Calculations on the Sc-Hf-Nb-Cu compound ScHf2NbCu2 (P4/mmm) with r2SCAN meta-GGA yield a net magnetic moment μ of 0.00 Bohr magnetons per atom.
Calculations on Ba2MnAlAsO3 (P4/nmm) with r2SCAN meta-GGA yield a maximum atomic magnetic moment μ_max of 3.76 μ_B, a saturation magnetization of 0.00 T and a magnetic energy difference ΔE = E_other − EFM (lowest-energy other order) of -560 meV per magnetic atom.
Calculations on Cs3ZnCl5 (cesium zinc chloride) (I4/mcm) with r²SCAN+rVV10 yield a net magnetic moment μ of 0.00 Bohr magnetons per atom.
Calculations on RbWF7 (rubidium tungsten fluoride) (P63mc) with DFT (PBE) yield a mass density of 2.65 g/cm^3, an energy relative to the most stable decomposition products of 17 meV per atom and a cohesive energy (E_coh) of 4.70 eV atom⁻¹.
With DFT (PBEsol), we obtain for RhIrO4 (rhodium iridium oxide) (P-421m) a net magnetic moment μ of 0.00 Bohr magnetons per atom.
Experiment gives FeO (R-3m) a volume of 10.05 Å³/atom (10 K, diffraction). Calculations on FeO (Pm-3n) with r²SCAN+U yield a mean atomic volume of 15.5 Å³ per atom.
With GW (G0W0 from r²SCAN), we obtain for spinel magnesium indium selenide a calculated VBM–CBM gap of 2.08 eV.
Calculations on NaGaH3 (sodium gallium hydride) (C2/m) with r2SCAN meta-GGA yield an average E_des (full H2 desorption) of 0.38 eV per molecule and a maximum mass loss as H2 of 3.16 %.
In experiments on Mo3S4 (R-3), the volume is 18.99 Å³/atom (diffraction). Calculations on Mo3S4 (molybdenum sulfide) (P63/m) with r2SCAN meta-GGA yield a mean atomic volume of 18.4 Å³ per atom.
Calculations on Mn3Sb2As (P63/mmc) with r2SCAN meta-GGA yield a maximum atomic magnetic moment μ_max of 3.88 μ_B, a saturation magnetization of 1.07 T, a magnitude of the spin polarisation of the Fermi-level density of states of 10 % and a magnetic energy difference ΔE = E_other − EFM (lowest-energy other order) of 7 meV per magnetic atom.
With r²SCAN+rVV10, we obtain for K2HfS3 (potassium hafnium sulfide) (Cmc21) a net magnetic moment μ of 0.00 Bohr magnetons per atom.
With r²SCAN+U, we obtain for NiFe4Ti3O12 (nickel iron titanium oxide) (P1) (remark: the magnetic order is undecided) a maximum atomic magnetic moment μ_max of 3.92 μ_B, a saturation magnetization of 0.90 T and a magnetic energy difference ΔE = E_other − EFM (lowest-energy other order) of -24.6 meV per magnetic atom.
With r²SCAN+U, we obtain for MnAsO2F (Pmn21) a net magnetic moment μ of 0.00 Bohr magnetons per atom.
With r2SCAN meta-GGA, we obtain for BaCo3O6 (barium cobalt oxide) (P63/m) (remark: the magnetic order is undecided) a net magnetic moment μ of 0.00 Bohr magnetons per atom.
With r2SCAN meta-GGA, we obtain for hexagonal YPdAl (P-62m) a net magnetic moment μ of 0.00 Bohr magnetons per atom.
With r2SCAN meta-GGA, we obtain for Be5NiN3 (beryllium nickel nitride) (P-6m2) an elastic shear modulus of 61 GPa and a Young's modulus E of 165 GPa.